crystal & symmetry & case & method & remark & result & expt. \\
\hline
O1 Sn1 & Cmc2$_{1}$ & - & DFT (LDA) & - & formation energy -1.24 eV per atom & O1 Sn1 (P4/nmm): formation enthalpy = -280.7 kJ/mol (298 K) \\
Zr4CN3 & Pm-3m & +2.4% biaxial strain in the (001) plane, other dimensions held & DFT-PBEsol & - & density of states within about 0.2 eV of the Fermi level 0.303 states/eV per atom; energy relative to the unstrained cell 27.01 meV/atom; mean in-plane stress, positive in tension 14.02 GPa & - \\
Li2 Se2 V1 & Fmm2 & biaxial ε$_{∥}$ = +1%, (001) plane & DFT-PBEsol & - & lattice constant a 8.228 Å; lattice constant b 8.506 Å; lattice constant c 11.67 Å; density 3.624 g/cm³; mean distance to the nearest neighbour 2.517 Å; shortest distance from V to its first shell of neighbours 2.486 Å & - \\
S1 Se1 Zr1 & - & 2D slab, +0.5% equibiaxial in-plane strain & DFT-PBEsol & without LO-TO splitting & highest zone-center phonon 316 cm⁻¹ & - \\
K2 Se3 & Cmc2$_{1}$ & - & HSE06@PBE & - & calculated band gap 1.28 eV & - \\
wurtzite InN & P6$_{3}$mc & - & DFT (LDA) & - & bulk modulus 147 GPa & bulk modulus = 125.5 GPa (powder, x-ray diffraction in a diamond-anvil cell) \\
PbSnTi2O6 & P4/mmm & - & GW (G₀W₀@PBE) & - & calculated smallest direct gap 2.236 eV & - \\
α-NaOH & - & initially P21/m & PBE0 & - & calculated smallest direct gap 5.256 eV & - \\